DFT results

[PET-OMAD-S (machine-learned potential)] rock-salt YN in Fm-3m, +1.5% biaxial strain in the (001) plane: strain energy per atom = 6.978 meV/atom, average in-plane stress (tensile positive) = 5.058 GPa
[HSE06] orthorhombic PdRb2OSe in Imm2, No. 44, under +3.6% shear between [010] and [001] (remark: without LO-TO splitting): highest phonon wavenumber at q = 0 (without LO–TO splitting) = 423 cm-1
[PBEsol] trigonal SnGe3C2 in P3m1, No. 156, biaxially strained by +1.6% in the (0001) plane, cell otherwise fixed: near-Fermi-level density of states (DOS, window half-width ≈ 0.2 eV) = 0.122 states/eV per atom, strain energy per atom = 6.063 meV/atom, average in-plane stress (tensile positive) = 3.577 GPa
[HSE06+D3] 3R-molybdenum disulfide in R3m, No. 160, +1% [1-100] uniaxial strain: lowest zone-center optical phonon frequency (negative if imaginary) = 299.2 cm-1
[HSE03+SOC] tetragonal Cd2GeSiAs4 in I-4, No. 82: calculated E_g = 0.73 eV
[HSE06] orthorhombic AlWO4 in Cmmm, No. 65, -3% [001] uniaxial strain: lowest zone-center optical phonon frequency (negative if imaginary) = 161.7 cm-1
[MS-B86bl] trigonal Ir2BaO6 in P-31m, No. 162: near-Fermi-level density of states (DOS, window half-width ≈ 0.2 eV) = 0.494 states/eV per atom
[PBEsol] tetragonal CuRbS in I4/mmm, No. 139, initial space group I-4m2 (remark: without LO-TO splitting): highest phonon wavenumber at q = 0 (without LO–TO splitting) = 423 cm-1
[PBEsol] orthorhombic Y2BaS2Se2 in Cccm, No. 66: directionally averaged hole effective mass (harmonic mean) = 0.968 mₑ
[optB86b-vdW] orthorhombic germanium selenide: calculated minimum direct band gap = 0.833 eV [expt.: smallest direct gap 1.21 eV (orthorhombic layered, 300 K, photoreflectance)]
[PET-MAD-S 1.6 (machine-learned potential)] orthorhombic AlIn4P5 in Imm2, No. 44: bulk modulus = 67 GPa
[PBEsol] monoclinic AuLiAs2 in C2/m, No. 12, constrained to the LiAuP2 lattice: near-Fermi-level density of states (DOS, window half-width ≈ 0.2 eV) = 0.142 states/eV per atom, Fermi-surface average of v_F = 5.627 10⁵ m/s
[LDA] CoCu2In in P4/mmm: formation energy per atom = 0.06 eV/atom
[HSE06+D3] triclinic Y2Cl2I3Br in P1, No. 1: calculated E_g = 4.19 eV
[MACE-MPA-0 (machine-learned potential)] orthorhombic Cu4PdLa in Cmmm, No. 65: cell volume per atom = 16.5 Å³/atom
[r2SCAN] tetragonal AlFeLa2O6 in I4/m, No. 87 (remark: not the ground state): cell volume per atom = 11.5 Å³/atom